DFT results

hexagonal Hf2N2Se [P63/mmc]; r2SCAN; calculated lowest direct band-gap energy E_dir 2.194 eV
K2CdSnI6 [R3]; r²SCANh; calculated lowest direct band-gap energy E_dir 2.449 eV
monoclinic C5H6O2 [P21/c]; B1WC; calculated lowest direct band-gap energy E_dir 4.058 eV
rhombohedral GeS10Sb6 [R-3m], external pressure of 1.5 GPa; HSE06; calculated lowest direct band-gap energy E_dir 0.608 eV
RbAgC2 [P4/mmm]; CAM-B3LYP; calculated lowest direct band-gap energy E_dir 6.711 eV
orthorhombic HfO8TiZr2 [C222], +1.5% biaxial strain parallel to (010); LDA; calculated lowest direct band-gap energy E_dir 2.811 eV
BaCu2Se2 [Pnma], -1.5% biaxial strain in the (001) plane; GW (G0W0 from r²SCAN); calculated lowest direct band-gap energy E_dir 1.128 eV; median optical transition energy E_med 4.489 eV; vs experiment: unstrained BaCu2Se2 (Pnma): band gap 1.8 eV (powder, 295 K, diffuse reflectance)
CS2 [P42/mnm]; M06-SX; calculated lowest direct band-gap energy E_dir 4.197 eV
SnCd3STe3 [P3m1]; mBEEF; calculated lowest direct band-gap energy E_dir 1.447 eV
monoclinic Ca2N3PSnTi [Pm], in the Ca2ZrSnPN3 lattice; MS-PBEl; calculated lowest direct band-gap energy E_dir 0.166 eV
orthorhombic lead hafnium oxide [Ima2], strained +3% in shear between [001] and [010]; mBJ; calculated lowest direct band-gap energy E_dir 3.458 eV; vs experiment: unstrained PbHfO3 (perovskite, Pbam): band gap 3.4 eV (optical measurement)
trigonal Mg5P4Sr [P-3m1]; HSE06; calculated lowest direct band-gap energy E_dir 2.657 eV